Simulation summary

- NbAu2 (P6/mmm): rMS-RPBEl volume 17 Å³ per atom [lab value: volume 16.89 Å³/atom (diffraction)]